First-principles data

[HSE] tetragonal C3Ge2Si5 in I-4m2, (001) biaxial strain, ε = +0.8%: V/N = 14.0 Å³/atom
[r²SCAN] TaMo3 in P2/m: V/N = 16.2 Å³/atom
[PBEsol on HSE06 bands + spin-orbit coupling] wurtzite BP in P63mc, -1.6% uniaxial strain parallel to [11-20]: longitudinal hole mobility μh (along the stress, T = 300 K) = 5733 cm²/Vs; vs observed: unstrained BP (sphalerite, low-temperature, F-43m): hole mobility 70 cm²/(V s) (298 K)
[TM] CaPbGa2O5 in Cm (remark: doubtful: the cell isn't fully relaxed): V/N = 13.0 Å³/atom
[HSE] rhombohedral N2SrZr in R-3m: theoretical E_gap = 1.17 eV
[DFT-LDA] tetragonal AlCuNi2 in P4/mmm: formation energy = -0.44 eV/atom; vs observed: AlCuNi2 (alloy, Pm-3m): formation enthalpy -155.6 kJ/mol (high-temperature direct reaction calorimetry)
[DFT-LDA] tetragonal Ge2Ti3Zr in I4mm: V/N = 16.3 Å³/atom
[PET-OMAD-S (machine-learned potential)] monoclinic AgAuSn4 in P2/m: VRH shear modulus G = 7.94 GPa, polycrystalline Young's modulus (Hill) = 22.85 GPa, Poisson's ratio (Hill) = 0.438, speed of sound (longitudinal, polycrystalline) = 2.878 km/s, polycrystalline shear wave velocity = 0.955 km/s, Debye temperature ΘD from the average sound velocity = 111.0 K
[GGA-PBEsol] orthorhombic Ag2LaY in Amm2 (remark: without LO-TO splitting): highest optical phonon frequency at Γ = 133 cm-1
[evGW0@r2SCAN] glaserite-type K3Mo2NaO8 in P-3m1: theoretical E_gap = 7.48 eV
[r²SCAN] CaMgAgAlS4 in I-4: V/N = 23.8 Å³/atom
[mBEEF] hexagonal I2Sr in P-62m: V/N = 40.1 Å³/atom; vs observed: I2Sr (Pbca): volume 41.45 Å³/atom (diffraction)
[HSE] triclinic SSe4Sn2Te3Ti2 in P1: theoretical lowest direct bandgap = 1.099 eV
[HISS] monoclinic O3SrTi in P21/m, +3% uniaxial strain parallel to [001]: theoretical E_gap = 6.53 eV; vs observed: unstrained O3SrTi (perovskite): band gap 3.2 eV (approximate value)
[PBE0+SOC] rhombohedral Cd5SSe3Te in R3m, +1.2% uniaxial strain parallel to [11-20]: theoretical E_gap = 1.13 eV
[HSE] tetragonal P2SiSn in I-42d: mean density of states in a window of roughly ±0.2 eV centred on EF = 0.038 states/eV per atom
[PET-MAD-S 1.6 (machine-learned potential)] tetragonal AuC2Na in P4/mmm: V/N = 18.0 Å³/atom
[PET-MAD-S 1.6 (machine-learned potential)] monoclinic Cu2FrRbTe2 in C2/m: maximum phonon frequency at Γ (simulation cell) = 176.4 cm-1
[HSE] SrRhGa in P4/nmm: lowest optical phonon frequency at Γ (imaginary shown as negative) = 91.76 cm-1
[GGA-PBEsol] rhombohedral BiO6SbZn2 in R-3: Debye temperature ΘD from the average sound velocity = 386.9 K
[HSE03] hexagonal AgCuMn2O4 in P-6m2 (remark: not the ground state): mean density of states in a window of roughly ±0.2 eV centred on EF = 0.216 states/eV per atom, electron spin polarization in an energy window around EF = 100 %, largest on-site spin moment = 3.790 μB
[Hartree-Fock] γ-Ge3N4 in Fd-3m, -1% uniaxial strain parallel to [001]: lowest optical phonon frequency at Γ (imaginary shown as negative) = 163.9 cm-1
[r2SCAN+D4] B4PAsSb2 in Pmm2: hole effective mass mh* harmonically averaged over directions = 0.225 m_0
[r²SCAN] rhombohedral CuRh in R-3m, lattice fixed to that of PtCu: magnetic moment = 0.29 Bohr magnetons per atom